DFT results

Task: estimate the PET-OMat-S (machine-learned potential) result for Co5Ru4 [I4/mmm].
Answer: bulk elastic modulus 179 GPa

Task: estimate the PBEsol result for Mg3CdPbSeTe4 [Cm] (on the lattice of Mg3CdHgSeTe4).
Answer: mean nearest-neighbour distance 2.684 Å and mean Pb-site bond distance (CN = 4) 2.969 Å

Q: What does MACE-MPA-0 (machine-learned potential) give for Co6RhNi [Pmm2] (remark: without LO-TO splitting)?
A: The highest Γ-point phonon frequency is 281 cm-1.

Task: estimate the QSGW result for PNO2F6 [C2/m] (external pressure of 2 GPa).
Answer: calculated bandgap 11.45 eV

Q: What does PBEsol give for zeta′-Au5Sn (biaxially strained by -1.5% in the (0001) plane)?
A: The mean atomic volume is 17.6 Å^3/atom.
In experiments on unstrained Au5Sn (R32), the volume is 17.88 Å³/atom (diffraction).

Q: What does PBEsol+SOC give for CoAuAl [F-43m] (remark: not the ground state)?
A: The total magnetic moment per atom is 0.49 μB per atom.

Task: estimate the r2SCAN result for ScNbO4 (scandium orthoniobate) [P-4m2].
Answer: mean atomic volume 10.6 Å^3/atom

Task: estimate the HSE06 result for V2Ni3 [Cmcm].
Answer: near-Fermi-level density of states (DOS, window half-width ≈ 0.2 eV) 0.333 states/eV per atom, spin polarization near the Fermi level 19.34 % and largest on-site spin moment 0.942 μ_B

Q: What does LDA give for Ti2SnSe6 [P-31m] (remark: doubtful: it includes the strain energy of another functional's geometry)?
A: The formation energy from the elements is -0.79 eV per atom.

Q: What does r2SCAN give for HfGaS2 [R-3m]?
A: The bulk elastic modulus is 38 GPa.

Task: estimate the r2SCAN+rVV10 result for CaHfPb2O6 [F-43m].
Answer: formation energy from the elements -2.26 eV per atom

Q: What does WC give for VAu6Ni [P4/mmm]?
A: The total magnetic moment per atom is 0.00 μB per atom.

Q: What does LDA give for Ca3FeNb2O9 [P-3m1] (external pressure of 3 GPa) (remark: doubtful: the run may have ended in a false, metastable or unconverged electronic or spin state)?
A: The calculated bandgap is 0.00 eV.

Q: What does PBEsol give for UAs2O6 [P-3m1]?
A: The formation energy from the elements is -1.76 eV per atom.

Task: estimate the r2SCAN result for Na2MnF6 [P-31m] (spins alternating (10-10) planes).
Answer: mass per unit volume 3.238 g/cm3 and mean nearest-neighbour distance 1.917 Å

Q: What does r2SCAN give for SrAuO2 [P4/mmm]?
A: The mean atomic volume is 15.2 Å^3/atom.

Q: What does r2SCAN give for LaPtAu2 [C2/c] (+1.6% uniaxial strain along [100])?
A: The mean atomic volume is 21.7 Å^3/atom.

Task: estimate the PBEsol result for Rb2K2MgBi2 [R-3m] (remark: doubtful: the gap is so narrow that the bands may be inverted).
Answer: me* 0.14 m0

Q: What does PBEsol give for CoNi3Cu4 [P4mm]?
A: The formation energy from the elements is 0.04 eV per atom.

Task: estimate the SCAN result for CoNiAl2 [Fm-3m].
Answer: near-Fermi-level density of states (DOS, window half-width ≈ 0.2 eV) 0.216 states/eV per atom, spin polarization near the Fermi level 36.94 % and largest on-site spin moment 1.166 μ_B

Q: What does vdW-DF-C09 give for Hg2CaGe [Fm-3m] (remark: doubtful: the cell is unstable against strain in DFT)?
A: The stiffness matrix element C11 is 57.73 GPa, the stiffness matrix element C12 is 62.92 GPa and the stiffness matrix element C44 is -2.24 GPa.

Task: estimate the PET-OMat-S (machine-learned potential) result for Sr2HfNiO6 [P4/mmm].
Answer: G_VRH 75.11 GPa, Hill-averaged Young's modulus 189.7 GPa, stiffness matrix element C11 279.4 GPa, stiffness matrix element C12 72.25 GPa, stiffness matrix element C13 56.46 GPa and stiffness matrix element C33 269.8 GPa

Q: What does AM05 give for Co3Pd2Fe3 [P3m1]?
A: The near-Fermi-level density of states (DOS, window half-width ≈ 0.2 eV) is 1.248 states/eV per atom, the spin polarization near the Fermi level is -68.15 % and the largest on-site spin moment is 2.603 μ_B.

Q: What does HSE06 give for AgCd2AlSe4 [Cm]?
A: The calculated lowest direct band-gap energy E_dir is 1.228 eV.

Task: estimate the HSE06 result for Al4ZrTi2O12 [R-3] (+3% uniaxial strain along [11-20]).
Answer: calculated bandgap 4.62 eV

Q: What does r2SCAN give for Na5NpO6 [C2/m]?
A: The calculated lowest direct band-gap energy E_dir is 1.479 eV.

Q: What does MACE-MPA-0 (machine-learned potential) give for MgHg5S3Te3 [P3m1]?
A: The mean atomic volume is 31.7 Å^3/atom.

Task: estimate the PBEsol result for TiAg [P4/mmm].
Answer: mean atomic volume 16.3 Å^3/atom
Measurements on it find a volume of 17.17 Å³/atom (diffraction).

Task: estimate the HSE06 result for Sc3Y2Ga2N7 [R3m] (biaxially strained by +1.2% in the (0001) plane).
Answer: calculated lowest direct band-gap energy E_dir 2.226 eV

Q: What does SevenNet-l3i5 (machine-learned potential) give for URu2Si2 [I4/mmm] (remark: not the ground state)?
A: The mean atomic volume is 16.3 Å^3/atom.
Measurements on it find a volume of 16.37 Å³/atom (diffraction).

Q: What does PBEsol give for Tl2RuCl2Br4 [C2/m] (biaxially strained by -0.75% in the (010) plane)?
A: The mean atomic volume is 26.8 Å^3/atom.

Q: What does PBEsol+SOC give for PtCo3Al [Imm2]?
A: The total magnetic moment per atom is 0.88 μB per atom.